| compound | space group | system | functional | volume [Å³ per atom] | measured |
|---|---|---|---|---|---|
| CsCl-type RuTi | - | - | DFT-r2SCAN | 14.5 | volume = 14.42 Å³/atom (diffraction) |
| NbTi3C4 | Pmmm | -1.2% biaxial strain in the (001) plane | DFT-PBEsol | 10.0 | - |
| zinc-blende GaN | F-43m | - | DFT-PBE | 11.8 | GaN (P63mc): volume = 11.52 Å³/atom (diffraction) |
| TiWN$_{2}$ | #156 | - | DFT (LDA) | 9.6 | - |
| BaSrTi2O6 | P4mm | - | DFT-PBEsol | 12.2 | - |
| TaNbW$_{2}$S$_{8}$ | #25 | +3% biaxial strain in the (010) plane | PBE+D3(BJ) | 19.0 | - |
| Sc$_{3}$InN$_{4}$ | #65 | +2.4% biaxial strain in the (001) plane | DFT-PBEsol | 11.9 | - |
| RbMnTe$_{2}$ | #119 | +3% biaxial strain in the (001) plane | PET-OMat-S (machine-learned potential) | 35.7 | - |
| Bi$_{3}$AsO$_{7}$ | #2 | -0.5% biaxial strain in the (001) plane | DFT-PBE | 14.7 | - |
| BN | P-6m2 | -0.8% biaxial strain in the (0001) plane | rev-vdW-DF2 | 8.7 | unstrained BN (F-43m): volume = 5.91 Å³/atom (diffraction) |
| Co3NiV8 | Pm-3m | - | DFT-PBEsol | 13.8 | - |
| Cd4ZnHgTe6 | Pm | +0.75% uniaxial strain along [010] | Stillinger-Weber (force field) | 33.0 | - |
| CdHg$_{3}$Te$_{4}$ | #115 | - | Stillinger-Weber (force field) | 33.8 | - |
| InGaN$_{2}$ | #186 | at 2 GPa | PET-OMat-S (machine-learned potential) | 12.9 | - |
| In$_{2}$Ga$_{3}$N$_{5}$ | #5 | -1% uniaxial strain along [010] | GFN1-xTB (tight binding) | 14.3 | - |
| ZrSiS | #129 | at 6 GPa | DFT-PBEsol | 15.9 | ZrSiS (P4/nmm) at ambient pressure: volume = 16.86 Å³/atom (diffraction) |